{"compound": "BN", "space_group": "Fmm2", "method": "PBE0@PBE", "calculated Eg (direct) [eV]": 6.668, "experiment": "BN (hexagonal (h-BN), P63/mmc): smallest direct gap = 6.4 eV (film, 300 K, photocurrent spectroscopy)"}
{"compound": "Ge2SSe", "space_group": "Pmn21", "method": "r2SCAN", "calculated Eg (direct) [eV]": 1.271, "experiment": "Ge2SSe (alloy, Pnma): smallest direct gap = 1.38 eV (polarised absorption and photoreflectance)"}
{"compound": "CsGe3P3", "space_group": "Pmc21", "method": "LDA", "calculated Eg (direct) [eV]": 1.266}
{"compound": "Ag3AsSe3", "space_group": "R3c", "method": "PBEsol", "calculated Eg (direct) [eV]": 0.889}
{"compound": "ScLuO3", "space_group": "P3m1", "system": "at 10 GPa", "method": "PBE", "calculated Eg (direct) [eV]": 3.962}
{"compound": "scandium aluminum gallium nitride (Sc3Al2GaN6)", "space_group": "R3, #146", "method": "HSE06", "calculated Eg (direct) [eV]": 3.995}
{"compound": "zinc blende aluminum arsenide", "method": "GW (G0W0 from PBE)", "calculated Eg (direct) [eV]": 2.707, "experiment": "smallest direct gap = 2.9 eV (zinc blende, photoresponse of surface barrier contact)"}
{"compound": "strontium calcium tungsten oxide (Sr2CaWO6)", "space_group": "Fm-3m, #225", "system": "external pressure of 8 GPa", "method": "PBEsol", "calculated Eg (direct) [eV]": 3.003, "experiment": "Sr2CaWO6 (P21/c) at ambient pressure: band gap = 3.6 eV (powder, diffuse reflectance)"}
{"compound": "BiSbTe3", "space_group": "R3m", "method": "r²SCAN+D4", "calculated Eg (direct) [eV]": 0.532}
{"compound": "strontium tin oxide (SrSn3O4)", "space_group": "Cm, #8", "method": "HSE06@PBE", "calculated Eg (direct) [eV]": 1.466}
{"compound": "lead cadmium zinc selenide (Pb6CdZnSe8)", "space_group": "P2/m, #10", "method": "optB86b-vdW", "calculated Eg (direct) [eV]": 0.462}
{"compound": "SrZrO3", "space_group": "Imma", "method": "PW91", "calculated Eg (direct) [eV]": 3.608}
{"compound": "indium aluminum antimonide (InAl2Sb3)", "space_group": "P3m1, #156", "method": "GLLB-SC", "calculated Eg (direct) [eV]": 1.133}
{"compound": "AlB2N2P", "space_group": "Cm, #8", "system": "uniaxial strain ∥ [001]: -1.5%", "method": "LDA", "calculated Eg (direct) [eV]": 1.521}
{"compound": "hafnium platinum sulfide (HfPtS4)", "space_group": "P2/m, #10", "method": "PBE0+D3(BJ)", "calculated Eg (direct) [eV]": 2.535}
{"compound": "Zn2AsI", "space_group": "R3m, #160", "method": "GW (G0W0 from PBEsol)", "calculated Eg (direct) [eV]": 1.045}
{"compound": "B1 cesium fluoride", "method": "PBE0", "calculated Eg (direct) [eV]": 8.293}
{"compound": "GaAlPSb", "space_group": "Pmm2, #25", "system": "applied [010]–[001] shear of +6.75%", "method": "LDA", "remark": "doubtful: the gap is so narrow that the bands may be crossed or inverted", "calculated Eg (direct) [eV]": 0.198}
{"compound": "cubic lead titanate", "system": "starting symmetry: Pmmm", "method": "PBE0", "calculated Eg (direct) [eV]": 3.456}
{"compound": "indium gallium scandium nitride (In2GaScN4)", "space_group": "Pm, #6", "system": "lattice fixed to that of In2GaAlN4", "method": "HSE06", "calculated Eg (direct) [eV]": 2.273}
{"compound": "lead hafnate (PbHfO3)", "space_group": "P4mm, #99", "method": "HSEsol", "calculated Eg (direct) [eV]": 3.637, "experiment": "PbHfO3 (perovskite, Pbam): band gap = 3.4 eV (optical measurement)"}
{"compound": "lanthanum bismuth aluminum oxide (LaBiAl2O6)", "space_group": "P4_2/mcm, #132", "system": "biaxial ε∥ = -3%, (001) plane", "method": "HSE06@PBE", "calculated Eg (direct) [eV]": 4.207}
{"compound": "LiInPCl", "space_group": "R3m, #160", "system": "external pressure of 8 GPa", "method": "LDA (VWN)", "calculated Eg (direct) [eV]": 1.146}
{"compound": "ordered In0.5Ga0.5N", "space_group": "P3m1, #156", "method": "GW (G0W0 from PBE)", "calculated Eg (direct) [eV]": 0.979, "experiment": "In0.5Ga0.5N (alloy, wurtzite, P63mc): band gap = 1.75 eV (film, 295 K, optical absorption)"}
{"compound": "magnesium mercury zinc sulfide (Mg2HgZn3S6)", "space_group": "P3m1, #156", "method": "PBE+U", "calculated Eg (direct) [eV]": 1.181}
{"compound": "GaAlN2", "space_group": "P3m1", "method": "HSE06", "calculated Eg (direct) [eV]": 4.130}
{"compound": "BaCaYBiO6", "space_group": "F-43m, #216", "method": "PBE", "calculated Eg (direct) [eV]": 2.071}
{"compound": "HgZnS2", "space_group": "P2", "system": "+2.4% uniaxial strain along [001]", "method": "HSE06@PBE", "calculated Eg (direct) [eV]": 1.354}
{"compound": "NaTlZn2Br6", "space_group": "Pmm2", "system": "at 5 GPa", "method": "HSE06@PBE", "calculated Eg (direct) [eV]": 3.783}
{"compound": "6H-silicon carbide", "system": "biaxial ε∥ = +0.5%, (0001) plane", "method": "HSE06@PBE", "calculated Eg (direct) [eV]": 4.178, "experiment": "unstrained SiC (3C, F-43m): smallest direct gap = 6.0 eV (298 K)"}
{"compound": "GeSi2O6", "space_group": "C222, #21", "system": "biaxial ε∥ = +3%, (010) plane", "method": "HSE06@PBE", "calculated Eg (direct) [eV]": 6.404}
{"compound": "Al3As2Sb", "space_group": "Cm, #8", "system": "biaxial ε∥ = +3%, (001) plane", "method": "GLLB-SC", "calculated Eg (direct) [eV]": 2.090}